DFT results

- GaN$_2$Sc in P3m1, no. 156: PBE calculated smallest direct gap 2.208 eV
- Cd$_2$MgTe$_4$Zn in Cm, no. 8, [100]–[010] shear strain: +3%: HSE06@PBE calculated smallest direct gap 1.811 eV
- AsBiSr$_3$ in Pm$\bar{3}$m, no. 221, pressure: 1.5 GPa: HSE06 calculated smallest direct gap 0.293 eV
- MoSeTe in P6$_3$mc, no. 186: GW (G0W0@PBE) calculated smallest direct gap 1.597 eV
- Zn2GeSiN4 in P21, -0.5% biaxial strain in the (001) plane: HSE06@PBE calculated smallest direct gap 4.423 eV
- B$_4$N$_3$P in Cm, no. 8, biaxially strained by +1.5% in the (001) plane: GW (G0W0@PBE) calculated smallest direct gap 3.239 eV
- GaAlSb2 in R3m: GLLB-SC calculated smallest direct gap 0.687 eV
- IGZO in R3m, no. 160, uniaxial ε_[11$\bar{2}$0] = +2%, ε$_⊥$ = 0: PBEsol calculated smallest direct gap 1.063 eV; vs experimental value: unstrained InGaZnO4 (R-3m): band gap = 3.27 eV (powder, optical gap)
- Ga2AlN3 in P3m1: GW (G0W0@PBE) calculated smallest direct gap 3.631 eV; vs experimental value: Ga2AlN3 (alloy, P63mc): band gap = 4.09 eV (film, photoluminescence peak)
- AgAu3S2 in C2/m: HSE06@PBE calculated smallest direct gap 1.165 eV
- GaLaTe$_3$ in P3m1, no. 156: B3PW91 calculated smallest direct gap 0.996 eV
- La$_2$NP in P4/mmm, no. 123: HSE06 calculated smallest direct gap 0.194 eV